DFT results

We ran PBEsol+D3 on ZnAl2GeO6 (P-3m1) (remark: doubtful: it includes the strain energy of another functional's geometry) and found that its energy of formation is -2.22 eV per atom.
We ran rVV10 on C7H7NO2S4 (P2_1/c, monoclinic) (3 GPa) and found that its computed band gap is 1.20 eV.
We ran TASK on CaAgTeF (P4/nmm, tetragonal) (remark: doubtful) and found that its hole mass (harmonic mean over directions) is 0.602 m_e.
When Hf4NbS8Te2 (P3m1, trigonal) is calculated with rVV10, the density of states within about 0.4 eV of the Fermi level is 0.317 states/eV per atom, the shear modulus (Hill average) is 23.47 GPa, the Young's modulus (Hill average) is 58.28 GPa, the elastic constant C11 is 119.2 GPa, the elastic constant C12 is 24.74 GPa and the elastic constant C13 is 11.92 GPa.
When La3Pd4Si4 (Immm) is calculated with optB88-vdW, the computed band gap is 0.00 eV. As measured, it has a band gap of 0 eV (a metal, no gap).
When Ti2NbB4 (Immm, orthorhombic) is calculated with DFT (LDA), the volume is 9.5 Å³ per atom.
We ran PET-OMAD-S+D3(BJ) (machine-learned potential) on La2SiBr2 (P-3m1) and found that its elastic constant C44 is 20.31 GPa and its Poisson's ratio (Hill average) is 0.314.
We ran PET-OMat-S (machine-learned potential) on Sr2Ni3ZnGa4 (P-4m2) and found that its lowest optical phonon at the zone centre (negative if imaginary) is 41.07 cm⁻¹.
When ScRhInAl4 (P4/mmm, tetragonal) is calculated with DFT-HSE06, the energy of formation is -0.70 eV per atom.
We ran BEEF-vdW on NbRuCoPt (Pmmm) (-1.5% biaxial strain in the (001) plane) and found that its density of states within about 0.2 eV of the Fermi level is 0.690 states/eV per atom, its mean Fermi velocity is 3.962 10⁵ m/s, its energy relative to the unstrained cell is 9.341 meV/atom and its mean in-plane stress, positive in tension is -7.031 GPa.
When Ti2ZrMoC4 (C2/m, monoclinic) is calculated with optB88-vdW, the density of states within about 0.2 eV of the Fermi level is 0.355 states/eV per atom.
We ran rev-vdW-DF2 on NbMo2S3Se3 (P3m1, trigonal) (uniaxially strained by -0.5% along [1-100]) and found that its density of states within about 0.2 eV of the Fermi level is 0.316 states/eV per atom, its energy relative to the unstrained cell is 0.287 meV/atom and its uniaxial stress, positive in tension is -0.837 GPa.
We ran SevenNet-l3i5 (machine-learned potential) on Cu4IrNiAl6 (P4mm) and found that its energy of formation is -0.43 eV per atom.
We ran DFT-r2SCAN on Hf2Ti2NbN5 (R-3m, rhombohedral) ((0001)-plane biaxial strain: +1.2%) and found that its lattice constant a is 3.154 Å, its lattice constant c is 37.61 Å, its density is 9.469 g/cm³, its mean distance to the nearest neighbour is 2.194 Å, its shortest distance from N to its first shell of neighbours is 2.138 Å and its longest distance from N to its first shell of neighbours is 2.261 Å.
We ran DFT-r2SCAN on Sr2CoPd3Ga4 (P-4m2, tetragonal) and found that its density is 7.041 g/cm³, its mean distance to the nearest neighbour is 2.675 Å, its lattice constant a is 4.456 Å, its lattice constant c is 9.888 Å and its mean distance from the Co site to its 4 nearest neighbours is 2.487 Å.
When Ru6Al5Sn (Cmmm, orthorhombic) is calculated with SG4, the density of states within about 0.4 eV of the Fermi level is 0.704 states/eV per atom.
We ran RS-DDH on SiO2 (P6322) (-1.6% uniaxial strain along [0001]) and found that its computed band gap is 9.94 eV. When unstrained SiO2 (amorphous, fused silica) is measured, the band gap is 9.0 eV (298 K).
When TiFe2Ga (P4/mmm) is calculated with rVV10, the net moment is 0.21 μB per atom.
When Mg2ScBiO6 (R3, rhombohedral) is calculated with HSEsol, the computed smallest direct gap is 3.897 eV and the hole mass (harmonic mean over directions) is 2.171 m_e.
We ran PET-MAD-S 1.6 (machine-learned potential) on PtPdSb4 (Fd-3m) and found that its highest zone-centre vibration of the computed cell is 131.0 cm⁻¹ and its energy relative to the P4/mmm order is -0.200 meV/atom.
When AuCuGaAl (F-43m, cubic) is calculated with DFT-HSE06, the volume is 15.4 Å³ per atom.
We ran DFT-HSE06 on Tl2O6BrCl (R3m, rhombohedral) and found that its computed band gap is 5.48 eV.
When ordered Ge0.875Si0.125 (P-4m2, tetragonal) (uniaxially strained by +2% along [100]) is calculated with GFN1-xTB (tight binding) (remark: without LO-TO splitting), the top optical phonon is 310 cm⁻¹.
We ran rVV10 on C22H25Br2NO2S2Pb (P-1, triclinic) and found that its computed smallest direct gap is 1.637 eV.